Calculations on ZnFe2O4 [I41/amd] (on the lattice of CdFe2O4) with PBEsol yield a net magnetic moment μ of 0.00 μB/atom. Calculations on Cr3CuN [P-4m2] (keeping the Cr3AgN lattice) with PBE yield a net magnetic moment μ of 0.00 μB/atom. With PBE, we obtain for CoPd2Pt [P2/m] a net magnetic moment μ of 0.72 μB/atom. With PBE+U, we obtain for EuPd2Ge [Pnma] a net magnetic moment μ of 0.00 μB/atom. Calculations on NiBrI [R3m] (-1% isotropic strain within the (0001) plane) with rev-vdW-DF2 yield a net magnetic moment μ of 0.00 μB/atom. With PBEsol, we obtain for Fe2SbTe [P-6m2] a net magnetic moment μ of 0.58 μB/atom. Calculations on CeRh2As2 [P4/nmm] with PBE yield a net magnetic moment μ of 0.06 μB/atom. Calculations on chromium(II) bromide (CrBr2) [P4_2/mnm] with rev-vdW-DF2 yield a net magnetic moment μ of 1.33 μB/atom. Calculations on MnPd2 [Pnma] (+2% biaxial strain in (001), no Poisson relaxation) with PBEsol yield a net magnetic moment μ of 0.00 μB/atom. With PBE, we obtain for Fe3Pt2Ni5 [C2/m] (+4.5% biaxial strain in the (001) plane) a net magnetic moment μ of 1.23 μB/atom. Calculations on hcp cobalt with PBEsol yield a net magnetic moment μ of 1.56 μB/atom. Experimentally, it has a saturation moment per atom of 1.72 μB (extrapolated to 0 K). Calculations on Ba2CoMnO5 [Ima2] with r2SCAN yield a net magnetic moment μ of 0.00 μB/atom. With PBE, we obtain for MnVO4 [Cmmm] (+1% isotropic strain within the (001) plane) a net magnetic moment μ of 0.61 μB/atom. Calculations on sodium ferrite (NaFeO2) [C2/m] with vdW-DF2 yield a net magnetic moment μ of 0.00 μB/atom. In experiments on NaFeO2 (R-3m), the saturation moment per atom is 1.25 μB (in a saturating field, pulsed-field magnetization to 25 T). Calculations on ZrMn4Si2 [P4_2/mnm] with PBE yield a net magnetic moment μ of 0.00 μB/atom. With PBE, we obtain for Li2NiAlO4 [C2/m] (-0.75% biaxial strain in the (001) plane) a net magnetic moment μ of 0.12 μB/atom. With PBEsol, we obtain for NaEuTl2 [P4/mmm] a net magnetic moment μ of 1.78 μB/atom. Calculations on iron distannide (FeSn2) [P4/mmm] with r2SCAN yield a net magnetic moment μ of 0.69 μB/atom. Calculations on Hf2WVO8 [Cmmm] (+2% biaxial strain in (100), no Poisson relaxation) with PBEsol yield a net magnetic moment μ of 0.25 μB/atom. Calculations on Sr2CrWO6 [Fm-3m] with PBE yield a net magnetic moment μ of 0.20 μB/atom. Calculations on AgMn3F10 [Fddd] with r2SCAN yield a net magnetic moment μ of 0.86 μB/atom. With r2SCAN, we obtain for MgCuO2 [Ama2] a net magnetic moment μ of 0.25 μB/atom. Calculations on Mn2PCl [P4mm] with r2SCAN yield a net magnetic moment μ of 0.00 μB/atom. With PBE, we obtain for Li4RuCo3O8 [R-3m] a net magnetic moment μ of 0.06 μB/atom. Calculations on MgCr2O4 [I41/amd] (+1% biaxial strain in the (001) plane) with PBEsol yield a net magnetic moment μ of 0.00 μB/atom. With PBEsol, we obtain for V3Ti2Ge3 [P6_3/mcm] a net magnetic moment μ of 0.31 μB/atom. Calculations on Ca2CoO2Cl2 [I4/mmm] with r2SCAN yield a net magnetic moment μ of 0.37 μB/atom. Calculations on LaCoP [P2_13] with PBE yield a net magnetic moment μ of 0.00 μB/atom. Calculations on Pt5CoAl6 [Cmmm] with PBE yield a net magnetic moment μ of 0.07 μB/atom. Calculations on TiVFe2 [P4/mmm] (+2% biaxial strain in the (001) plane) with PBE yield a net magnetic moment μ of 0.17 μB/atom. Calculations on Li2VTe2 [P-4m2] (keeping the Li2VSe2 lattice) with PBEsol yield a net magnetic moment μ of 0.60 μB/atom. With SCAN, we obtain for Fe2Pt3Ni3 [Pmm2] a net magnetic moment μ of 1.28 μB/atom.